Computed values

formula, space group, case, observed, functional, remark, result
wurtzite tin carbide, "P6_3mc, no. 186", -, -, PET-MAD-S 1.6 (machine-learned potential), -, enthalpy of formation 0.73 eV per atom
BaCu2O3, Cmmm, -, -, PBEsol+DMFT, -, calculated energy gap 1.12 eV
Pb2STe, "P4/mmm, no. 123", -, -, GGA-PBEsol, -, single-crystal elastic constant C44 15.43 GPa; Hill-averaged Poisson ratio 0.258; polycrystalline longitudinal sound velocity 3.331 km/s; polycrystalline shear wave velocity 1.902 km/s; Debye temperature (elastic) 203.0 K
ScB3N4, "Amm2, no. 38", -, -, MS1, -, average volume per atom 8.1 Å^3/atom
orthorhombic barium disilicide, -, -, "BaSi2 (Pnma): smallest direct gap = 1.39 eV (film, 500 nm, 295 K, direct absorption edge from photocurrent spectrum)", r²SCAN, -, calculated lowest direct band-gap energy E_dir 1.147 eV
LuCuCdAs2, "P3m1, no. 156", -, -, r²SCAN, -, ρ 7.718 g/cc; mean nearest-neighbour (NN) spacing 2.601 Å; length of lattice vector a 4.159 Å; c lattice constant 7.193 Å; mean distance d_avg of the 4 nearest atoms from the Cd site 2.693 Å
Zr3PdNiCuAl3, "P-6, no. 174", -, -, HSE, -, average volume per atom 16.7 Å^3/atom
CdPI, Cmcm, -, -, rMGGAC, -, calculated energy gap 0.00 eV
HfPt2Se3Te3, "Cm, no. 8", -, -, MS1, doubtful: the gap is so narrow that the bands may be inverted, conduction-band effective mass 0.35 m_e
Cs2Cu2ZrTe4, "C222, no. 21", "-2.25% biaxial strain in the (001) plane, other dimensions held", -, WC, -, calculated energy gap 1.17 eV
PtNb2S4Se2, "C2/m, no. 12", -1.2% biaxial strain in the (010) plane, -, HSE06+D3(BJ), -, electronic density of states near the Fermi level (within about 0.2 eV) 0.129 states/eV per atom
Mg2SSe, "P3m1, no. 156", -, -, r²SCAN, -, G_Hill 19.23 GPa; Young's modulus E in the Hill approximation 51.67 GPa; single-crystal elastic constant C11 83.22 GPa; single-crystal elastic constant C12 45.50 GPa; single-crystal elastic constant C13 38.67 GPa
Y4LaIn3O12, "P-1, no. 2", -, -, r²SCAN, -, ρ 6.218 g/cc; mean nearest-neighbour (NN) spacing 2.175 Å; length of lattice vector a 5.534 Å; lattice constant b 5.854 Å; c lattice constant 8.505 Å; mean distance d_avg of the 6 nearest atoms from the La site 2.379 Å
HgSnSTe, P21/m, -, -, WC, -, calculated energy gap 0.00 eV
Ir7In, Fm-3m, -, -, PBEsol+SOC, doubtful, electronic density of states near the Fermi level (within about 0.2 eV) 0.908 states/eV per atom
ScRh4Ga3, "R-3m, no. 166", -, -, DFT-LDA, -, electronic density of states near the Fermi level (within about 0.2 eV) 0.289 states/eV per atom
Hf2TiNi4Ge4, Immm, -0.8% uniaxial strain along [010], -, SG4, -, average volume per atom 14.2 Å^3/atom
WRuCoAl, "Pmmm, no. 47", -, -, HSEsol, -, calculated energy gap 0.00 eV
MnRuI6, "C2/m, no. 12", -, -, mBEEF, -, calculated energy gap 0.00 eV
rhombohedral S, R-3, "+2.25% biaxial strain in the (0001) plane, other dimensions held", unstrained S (Fddd): band gap = 2.65 eV (298 K), HSE06+D3, -, calculated energy gap 3.40 eV
CoPtAl2, "P2_1, no. 4", -, -, BEEF-vdW, -, net spin moment 0.20 μB per atom
indium arsenide (InAs), "P6_3/mmc, no. 194", -, -, GGA-PBEsol, -, electronic density of states near the Fermi level (within about 0.2 eV) 0.392 states/eV per atom; mean Fermi velocity ⟨v_F⟩ 7.967 10⁵ m/s
BaPbGe2O6, Fm-3m, -, -, M06-2X, -, calculated energy gap 4.88 eV
Mn2Ni9Sb, "P4/mmm, no. 123", -, -, SevenNet-0 (machine-learned potential), -, enthalpy of formation -0.10 eV per atom
Pt2NiAgAl6, "P3m1, no. 156", -, -, HSE, -, enthalpy of formation -0.75 eV per atom
MgTl2CdF6, P4/mmm, -, -, GAM, doubtful, harmonic average of the effective mass of holes over crystal directions 1.313 m_e
Mn2FeSn, "P4/mmm, no. 123", -, -, GGA-PBEsol, without LO-TO splitting, highest optical phonon frequency at Γ 291 cm^-1
Li2Lu2Pd2PbSi, R3m, -, -, GGA-PBEsol, -, compression modulus 97 GPa
Ba2LuBiO6, "C2/m, no. 12", -, -, BEEF-vdW, -, conduction-band effective mass 0.37 m_e
YPd2, Fd-3m, -, -, r²SCAN, doubtful: two programs disagree under PBEsol, electronic density of states near the Fermi level (within about 0.2 eV) 0.451 states/eV per atom
okayamalite (Ca2B2SiO7), -, -, volume = 10.19 Å³/atom (diffraction), r²SCAN, -, average volume per atom 10.2 Å^3/atom
Fe2CoNiB4, "Amm2, no. 38", -, -, PET-OMat-S (machine-learned potential), -, G_Hill 143.7 GPa; Young's modulus E in the Hill approximation 366.2 GPa; Hill-averaged Poisson ratio 0.275; polycrystalline longitudinal sound velocity 8.034 km/s; polycrystalline shear wave velocity 4.479 km/s; Debye temperature (elastic) 745.5 K